Within r2SCAN+rVV10, tantalum tetraiodide (TaI4) (C2/m, No. 12) is found to have a volume of 36.1 Å³ per atom.
BaSrRh2Si2 (P4mm) was studied in r2SCAN+rVV10, where its volume equals 26.0 Å³ per atom.
Sc3MgY3Se8 (R-3m, No. 166) was studied in r2SCAN, where its volume equals 23.3 Å³ per atom.
Ba3Y2NpO9 (Immm) was studied in r2SCAN+U, where its volume equals 16.5 Å³ per atom.
In3IrSr2 (P63/mmc, No. 194) was studied in r2SCAN, where its volume equals 25.1 Å³ per atom.
Zn2CuSeO6 (C2/c, No. 15) was studied in r2SCAN, where its volume equals 10.6 Å³ per atom.
Within r2SCAN+rVV10, Pd3Ta4S16 (C2/m, No. 12) is found to have a volume of 19.5 Å³ per atom.
Within r2SCAN, RhRuMnTa (F-43m, No. 216) is found to have a volume of 14.9 Å³ per atom.
SnTl2GeCl6 (Cm, No. 8) was studied in r2SCAN+rVV10, where its volume equals 30.9 Å³ per atom.
RhCoHf2Sb2 (Pm, No. 6) was studied in r2SCAN, where its volume equals 19.4 Å³ per atom.
Within r2SCAN+U, CoMnRuO6 (P42nm) is found to have a volume of 9.5 Å³ per atom.
Mo2TiSr3O9 (C2, No. 5) was studied in r2SCAN+U, where its volume equals 12.6 Å³ per atom.
olivine-type ZnYb2S4 was studied in r2SCAN, where its volume equals 23.2 Å³ per atom.
Within r2SCAN+rVV10, Ce3LiK4S8 (R-3m, No. 166) is found to have a volume of 26.3 Å³ per atom.
C14H10CdO6 (P2/c) was studied in r2SCAN+rVV10, where its volume equals 9.9 Å³ per atom.
C11H15NO5 (P-1, No. 2) was studied in r2SCAN+rVV10, where its volume equals 8.6 Å³ per atom.
Within r2SCAN, Zn10Mn4V (C2/m, No. 12) is found to have a volume of 14.3 Å³ per atom.
ZnPdRuSc (Pmmm, No. 47) was studied in r2SCAN, where its volume equals 15.0 Å³ per atom.
In12ScY3 (P4/mmm, No. 123) was studied in r2SCAN, where its volume equals 24.1 Å³ per atom.
Within r2SCAN, SnNiY (P-62m, No. 189) is found to have a volume of 19.8 Å³ per atom. As measured, SnNiY (Pnma) has a volume of 20.30 Å³/atom (diffraction).
Within r2SCAN, AlGaMg (F-43m, No. 216) is found to have a volume of 19.8 Å³ per atom.
CaLaPd2Pt6B2 (P6/mmm) was studied in r2SCAN, where its volume equals 16.3 Å³ per atom.
CaPtIn2 (Cmcm) was studied in r2SCAN, where its volume equals 22.7 Å³ per atom.
Within r2SCAN+rVV10, LaNa2Cs3Br9 (P-3m1, No. 164) is found to have a volume of 36.8 Å³ per atom.
Cu2Tl3F7 (I4/mmm, No. 139) was studied in r2SCAN, where its volume equals 15.6 Å³ per atom.
neodymium tetraboride (NdB4) (P4/mbm, No. 127) was studied in r2SCAN, where its volume equals 10.8 Å³ per atom. In the lab, NdB4 (P4/mbm) shows a volume of 10.56 Å³/atom (diffraction).
Within r2SCAN, Pt2Mg3Sr (C2/m, No. 12) is found to have a volume of 21.6 Å³ per atom.
Pd14NiCo (Amm2, No. 38) was studied in r2SCAN, where its volume equals 14.6 Å³ per atom.
ZnZrHf2N (Cmcm, No. 63) was studied in r2SCAN, where its volume equals 16.5 Å³ per atom.
Zn4Y3Si2 (C2/m, No. 12) was studied in r2SCAN, where its volume equals 19.6 Å³ per atom.
Ni4TiMg (F-43m, No. 216) was studied in r2SCAN, where its volume equals 12.4 Å³ per atom.
SnRu4Nb3 (Pmma, No. 51) was studied in r2SCAN, where its volume equals 15.9 Å³ per atom.